DFT results

crystal & symmetry & system & functional & remark & formation energy [eV per atom] & experiment \\
\hline
tetragonal Al$_2$AsSb & P-4m2 & - & PET-MAD-S 1.6+D3(BJ) (machine-learned potential) & - & -0.38 & - \\
trigonal HgZn$_3$S$_2$Se$_2$ & P3m1 & - & GGA-PBEsol & - & -0.56 & - \\
cubic RuNiSi (ruthenium nickel silicide) & F-43m & - & GGA-PBE & - & 0.07 & - \\
hexagonal Nb$_3$Ti$_2$Si$_3$ (niobium titanium silicide) & P6$_3$/mcm & - & GGA-PBEsol & - & -0.73 & - \\
trigonal ZrNb$_4$AlN$_6$ (zirconium niobium aluminum nitride) & P3m1 & - & GGA-PBEsol & - & -1.32 & - \\
tetragonal LaMgGe (lanthanum magnesium germanide) & I4$_1$md & - & GGA-PBE & - & -0.55 & - \\
tetragonal Ge$_2$ZrTiO$_6$ & I4mm & - & SCAN & doubtful: it includes the strain energy of another functional's geometry & -2.43 & - \\
trigonal Al$_2$NP & P3m1 & - & GGA-PBE & - & -0.68 & - \\
rhombohedral ScGaN$_2$ (scandium gallium nitride) & R-3m & - & GGA-PBEsol & doubtful: it includes the strain energy of another functional's geometry & -1.10 & - \\
tetragonal HfNbSi$_2$O$_8$ & I-4m2 & - & GGA-PBE & - & -2.85 & - \\
tetragonal Ti-Co-Cu-Al compound TiCoCu$_2$Al$_8$ & P422 & - & SevenNet-0 (machine-learned potential) & - & -0.27 & - \\
monoclinic Co$_3$NiGeSi$_3$ & Pm & - & SevenNet-l3i5 (machine-learned potential) & doubtful: it relaxed to a cell whose proportions differ from the given one's by over 8% & -0.47 & - \\
cubic PdSe$_2$ (palladium selenide) & Pa-3 & relaxed from the pyrite structure & PET-OMat-S (machine-learned potential) & doubtful: it includes the strain energy of another functional's geometry & -0.26 & - \\
monoclinic Rb$_2$AgFe$_3$F$_{12}$ (rubidium silver iron fluoride) & C2/m & - & PBE+U & - & -2.63 & - \\
cubic Sn$_2$TiBiO$_6$ (tin titanium bismuth oxide) & Fm-3m & - & GGA-PBEsol & - & -1.48 & - \\
D023 HfAl$_3$ & - & - & optB88-vdW & - & -0.44 & formation enthalpy = -148 kJ/mol, or -0.3835 eV/atom (powder, 300 K, high-temperature direct drop calorimetry) \\
trigonal Cu$_4$InGa$_3$O$_8$ (copper indium gallium oxide) & P-3m1 & - & GGA-PBEsol & - & -1.31 & - \\
In6SbBi5 & Pmm2 & - & GGA-PBE & - & -0.01 & - \\
Ti3Nb2VN6 & Amm2 & - & GGA-PBE & - & -1.33 & - \\
tetragonal GeBi$_2$Te$_4$ & I-4m2 & - & GGA-PBE & - & -0.06 & GeBi2Te4 (alloy, R-3m): formation enthalpy = -114 kJ/mol (quantitative DTA) \\
tetragonal HfVO$_4$ (hafnium vanadium oxide) & P-4m2 & - & GGA-PBE & doubtful: it includes the strain energy of another functional's geometry & -2.75 & - \\
Ga4TeSeS2 & P3m1 & - & MACE-MPA-0+D3(BJ) (machine-learned potential) & - & -0.56 & - \\
SnSi2CGe2 & P3m1 & - & r2SCAN meta-GGA & - & 0.56 & - \\
tetragonal LaScNb$_2$O$_8$ (lanthanum scandium niobium oxide) & I-4 & - & MACE-MPA-0 (machine-learned potential) & - & -3.16 & - \\
Y2ScInN4 & P2/m & - & PET-OMat-S (machine-learned potential) & - & -1.29 & - \\
orthorhombic Y$_3$Sc$_3$FeSb$_2$ (yttrium scandium iron antimonide) & Amm2 & - & r2SCAN meta-GGA & - & -0.61 & - \\
trigonal SnGeSSe$_3$ & P3m1 & - & revPBE+D3(BJ) & doubtful: it relaxed to a cell whose proportions differ from the given one's by over 8% & -0.38 & - \\
Cd4S2SeTe & P3m1 & P3m1 order with 10% unlike pairs & GGA-PBEsol & - & -0.53 & - \\
hexagonal Sr-In-Bi compound SrInBi & P6$_3$/mmc & - & PBE+D3(BJ) & doubtful: it includes the strain energy of another functional's geometry & -0.48 & - \\
TlAuS2 & P63/mmc & - & GGA-PBEsol & - & -0.05 & - \\
rhombohedral FeNiSi$_4$ (iron nickel silicide) & R-3m & - & PET-OMat-S (machine-learned potential) & - & -0.35 & - \\
orthorhombic Au-Cu-Sn compound AuCuSn$_2$ & Imm2 & - & r2SCAN meta-GGA & doubtful: it includes the strain energy of another functional's geometry & -0.05 & - \\